Calculated properties

compound & symmetry & case & theory & remark & result & experiment \\
\hline
matlockite-type LaOI & - & - & PBEsol & - & calculated E$_g$^dir 3.299 eV & optical gap 4.82 eV (powder, diffuse reflectance edge) \\
marcasite-type OsP2 & Pnnm & - & r²SCAN & doubtful & ε$_∞$ (isotropic average) 16.18; polarization-averaged long-wavelength refractive index 4.022 & - \\
ReMoO6 & P4mm & - & WC & doubtful & density of electronic states g(E) within roughly 0.4 eV on either side of the Fermi level 0.160 states/eV per atom & - \\
IrWO5 & Amm2 & +1.6% biaxial strain in the (001) plane & r²SCAN & - & average volume per atom 13 A^3/atom & - \\
MoSSe & No. 164 & - & LDA & - & average volume per atom 18 A^3/atom & - \\
Al$_4$P$_2$AsSb & No. 25 & uniaxial strain ∥ [001]: +3% & PBE & - & calculated E$_{gap}$ 0.4 eV & - \\
rubidium chromium oxide RbCr$_2$O$_6$ & No. 227 & - & LDA & - & mass per unit volume 4.294 g/cm³; nearest-neighbor distance averaged over all atoms 1.929 Å; length of lattice vector a 9.594 Å; ⟨d$_{NN}$⟩ (Cr site, 6-fold coordination) 1.794 Å & - \\
SnPb$_3$CGe$_3$ & No. 8 & - & PBE & - & calculated E$_{gap}$ 0.0 eV & - \\
NaAuZnO2 & I4mm & at 7.5 GPa & SevenNet-l3i5 (machine-learned potential) & - & average volume per atom 14 A^3/atom & - \\
AgNO2 & Imm2 & +1.2% uniaxial strain along [100] & rVV10 & without LO-TO splitting & highest-frequency Γ mode without LO–TO splitting 1232 cm^-1 & - \\
Hf$_2$Ti$_2$C$_3$N & No. 166 & uniaxial strain ∥ [0001]: -1.5% & PBE & - & average volume per atom 11 A^3/atom & - \\
Al$_3$NP$_2$ & No. 156 & - & PBE & - & length of lattice vector a 3.634 Å; lattice parameter c 9.012 Å; mass per unit volume 2.527 g/cm³; nearest-neighbor distance averaged over all atoms 2.144 Å; shortest center-to-vertex distance in the P coordination polyhedron 2.295 Å; maximum first-shell P–neighbour separation r$_{max}$ 2.362 Å & - \\
potassium lanthanum niobium oxide KLaNb$_2$O$_6$ & No. 123 & - & MACE-MPA-0 (machine-learned potential) & - & bulk modulus K 176 GPa & - \\
CdBe$_4$S$_4$Te & No. 160 & - & PET-OMat-S (machine-learned potential) & - & formation energy from the elements -0.8 eV per atom & - \\
ordered Zr$_{0.5}$Hf$_{0.5}$N & No. 59 & uniaxial strain ∥ [010]: -2.25% & LDA & - & density of electronic states g(E) within roughly 0.2 eV on either side of the Fermi level 0.247 states/eV per atom & - \\
Ru-Ni-Cu compound RuNiCu & No. 156 & - & LAK & - & density of electronic states g(E) within roughly 0.2 eV on either side of the Fermi level 1.084 states/eV per atom; average v$_F$ 3.232 10⁵ m/s & - \\
CPb$_3$ & No. 115 & (001)-plane biaxial strain: +2% & PBEsol & - & density of electronic states g(E) within roughly 0.2 eV on either side of the Fermi level 0.538 states/eV per atom; average v$_F$ 6.473 10⁵ m/s; ⟨σ$_∥$⟩ (tension positive) 1.229 GPa & - \\
Cu2CdSnO4 & I4mm & - & PBEsol & - & formation energy from the elements -0.8 eV per atom & - \\
B1 AlAs & - & - & PBEsol & - & average volume per atom 18 A^3/atom & AlAs (F-43m): volume 22.67 Å³/atom (diffraction) \\
calcium titanium sulfide CaTi$_4$S$_8$ & No. 166 & +2% axial strain along [11$\bar{2}$0] at fixed cross-section & PBE & - & elastic strain energy 3.025 meV per atom; tension-positive uniaxial stress 2.417 GPa & - \\
Ag-Ni-Al compound AgNi$_2$Al & No. 156 & (10$\bar{1}$0)-plane biaxial strain: -3.6% & PBE & - & calculated E$_{gap}$ 0.0 eV & - \\
SnGeBi$_2$Te$_5$ & No. 160 & (0001)-plane biaxial strain: -0.5% & rev-vdW-DF2 & - & average volume per atom 33 A^3/atom & - \\
HfZr$_3$CN$_3$ & No. 38 & - & r²SCAN & - & average volume per atom 12 A^3/atom & - \\
ZrTiGe$_2$Si$_2$ & No. 3 & - & SCAN & - & density of electronic states g(E) within roughly 0.4 eV on either side of the Fermi level 0.350 states/eV per atom & - \\
aluminum selenide AlSe & - & isolated sheet & PBEsol+D3(BJ) & - & VBM depth below vacuum 5.1 eV & - \\
cesium manganese nickel fluoride Cs$_3$MnNi$_2$F$_9$ & No. 194 & - & PBE+U & - & magnetization M 0.0 μB/atom & - \\
gallium sulfide GaS & No. 166 & (0001)-plane biaxial strain: +2.4% & LDA & - & electron band mass 0.16 m_0 & - \\
tungsten zirconium sulfide WZrS$_4$ & No. 187 & - & rev-vdW-DF2 & - & formation energy from the elements -1.2 eV per atom & - \\
Co-Pd-Ag-In compound CoPdAgIn & No. 216 & under an applied pressure of 4 GPa & PBEsol & - & calculated E$_{gap}$ 0.0 eV & - \\
InGaSSe & No. 156 & (0001)-plane biaxial strain: +2.4% & PBE+D3(BJ) & - & calculated E$_g$^dir 0.293 eV & - \\
ZrAl3-type Pd3Tl & I4/mmm & +0.5% biaxial strain in the (110) plane & PET-OMAD-S (machine-learned potential) & - & average volume per atom 16 A^3/atom & - \\
PbZrO3 & Pm-3m & on the lattice of PbTiO3 & PBEsol & - & electron band mass 0.24 m_0 & - \\